HfN (#194), +3.6% uniaxial deformation along [0001], cell otherwise fixed / PW91 / density of states within about 0.2 eV of the Fermi level: 0.293 states/eV per atom
CMn3Sn (#221) / LDA / magnetic moment: 0.6 μB per atom; vs observed: saturation moment per atom = 0.42 μB (perovskite, ferromagnetic, per Mn atom)
Nb4CoSi (P4/mcc) / r2SCAN (remark: doubtful: it includes the strain energy of another functional's geometry) / formation energy: -0.3 eV per atom
Lu4OSb2 (#139) / MACE-MPA-0 (machine-learned potential) (remark: doubtful: it relaxed to a cell whose proportions differ from the given one's by over 8%) / lowest optical phonon at the zone centre (negative if imaginary): -111.1 cm⁻¹
FeNi2 (#139) / SevenNet-l3i5 (machine-learned potential) / volume: 11 Å³ per atom
MgO6Sr2Te (#123), P4/mmm-ordered, unlike-pair fraction 67% / PET-OMAD-S (machine-learned potential) / energy relative to the Fm-3m order: 130.9 meV/atom
Li7Se6Ta (#146) / LAK / hole mass (harmonic mean over directions): 0.413 m_e
PbS2 (#137) / B3LYP / calculated band gap: 0.0 eV
HfTa2Si3C6 (P3m1) / PET-OMAD-S (machine-learned potential) / elastic constant C44: 39.92 GPa
InN6Sc2Y3 (#8) / SevenNet-l3i5 (machine-learned potential) / volume: 14 Å³ per atom
BGaNP (#156), P = 0.5 GPa / rev-vdW-DF2 / lattice constant a: 2.591 Å / lattice constant c: 9.050 Å / density: 3.961 g/cm³ / mean distance to the nearest neighbour: 2.044 Å / shortest distance from P to its first shell of neighbours: 2.591 Å / longest distance from P to its first shell of neighbours: 2.763 Å
ordered Ge1.5Si1.5N4 (#166) / PBEsol / static dielectric constant: 13
rock-salt CdSe / PBE / density: 6.764 g/cm³ / mean distance to the nearest neighbour: 2.864 Å / lattice constant a: 5.728 Å / shortest distance from Cd to another atom: 2.864 Å; vs observed: CdSe (P63mc): density = 5.66 g/cm³
C2TaTi3 (#194) / WC / density of states within about 0.4 eV of the Fermi level: 0.616 states/eV per atom
C3Fe17Sc2 (#166) / PBEsol / formation energy: -0.1 eV per atom
O4ScTa (#14) / r2SCAN / calculated smallest direct gap: 3.114 eV
NbO8Ti2V (#8) / r2SCAN / magnetic moment: 0.2 μB per atom
Cl3V, two-dimensional structure / PBE / density of states within about 0.2 eV of the Fermi level: 0.875 states/eV per atom / spin polarisation near the Fermi level: 100 % / largest spin moment on one atom: 1.911 μB
F3In (#167) / PBE / static dielectric constant: 6
Ag2BaSe4Sn (#23), uniaxial strain ε = +3% along [001] / PBE / lattice constant a: 7.121 Å / lattice constant b: 7.600 Å / lattice constant c: 8.828 Å / density: 5.475 g/cm³ / mean distance to the nearest neighbour: 2.679 Å / shortest distance from Ag to its first shell of neighbours: 2.564 Å; vs observed: Ag2BaSe4Sn (I222): a = 7.115, b = 7.499, c = 8.338 Å (298 K, diffraction, on the paper's own axes); unstrained Ag2BaSe4Sn (orthorhombic, I222): density = 5.941 g/cm³ (calculated from X-ray cell)
MoSe4V (#187) / PBEsol / magnetic moment: 0.1 μB per atom
Ga2AlAs3 (Imm2), -1.5% biaxial strain in the (001) plane / PET-OMAD-S (machine-learned potential) / energy relative to the unstrained cell: 3.204 meV/atom / mean in-plane stress, positive in tension: -1.528 GPa
Tm3NiSi3 (C2/m) / PBE / volume: 19 Å³ per atom
CoCu (Pm-3m) / EAM (force field) / volume: 12 Å³ per atom
ordered Zn0.5Cd0.5Se0.75Te0.25 (#25) / PBE (remark: doubtful) / hole mass (harmonic mean over directions): 0.156 m_e
W4Se5Te3 (Cm), +2.4% biaxial strain in the (100) plane / SevenNet-0+D3(BJ) (machine-learned potential) / volume: 23 Å³ per atom
CoPdGeSi (Pmn21) / PBEsol / density: 8.120 g/cm³ / mean distance to the nearest neighbour: 2.340 Å / lattice constant a: 3.312 Å / lattice constant b: 5.433 Å / lattice constant c: 6.048 Å / mean distance from the Pd site to its 10 nearest neighbours: 2.606 Å
rutile GeO2 (P42/mnm), +1% biaxial strain in the (001) plane, other dimensions held / PBEsol / electron effective mass: 0.22 electron masses
cubic O3Sc2 (#206) / rigid-ion Morse (force field) / volume: 12 Å³ per atom; vs observed: volume = 11.92 Å³/atom (diffraction)
Cu5NiSn2 (#38), biaxially strained by -2% in the (010) plane / LDA / density of states within about 0.2 eV of the Fermi level: 0.374 states/eV per atom / mean in-plane stress, positive in tension: -3.821 GPa
Cu2O (Pn-3m), +1.2% biaxial strain in the (110) plane / rigid-ion Morse (force field) (remark: without LO-TO splitting) / highest zone-center phonon: 700 cm⁻¹; vs observed: unstrained Cu2O (Pn-3m): highest zone-centre phonon = 79 meV, or 637 cm⁻¹ (Γ4- (Γ15-) mode)
chalcopyrite As2SiZn (#122) / PBEsol+D3(BJ) / calculated band gap: 1.0 eV; vs observed: band gap = 1.74 eV (experimental pseudodirect gap quoted from Landolt-Börnstein)